DFT results

| Formula | Symmetry | Theory | Result | experiment |
|---|---|---|---|---|
| GaAl2P3 | Cc | r2SCAN meta-GGA | lattice thermal conductivity along the a axis at room temperature from the Boltzmann transport equation with r2SCAN 38.48 W/mK; lattice thermal cond. κ_latt ∥ b (T = 300 K, r2SCAN, Boltzmann eq.) 35.44 W/mK; r2SCAN BTE lattice thermal conductivity along c at room temperature 40.09 W/mK; phonon MFP at 50% of cumulative κL at room temperature from the Boltzmann transport equation with r2SCAN 376.7 nm; κL (avg., isotopically pure, 300 K, r2SCAN-BTE) 38.74 W/mK; Γ_4ph/Γ_total of heat-carrying phonons at room temperature (r2SCAN, BTE) 4.8 % | - |
| pseudowollastonite-type strontium metagermanate | - | HSE06 hybrid DFT | calculated Eg^dir 5.37 eV; mass density 4.30 g/cm^3; decomposition energy (negative if stable) -57 meV per atom | SrGeO3 (cubic perovskite, Pm-3m): smallest direct gap = 3.5 eV; SrGeO3 (triclinic, P-1): density = 4.47 g/cm³ (direct density measurement) |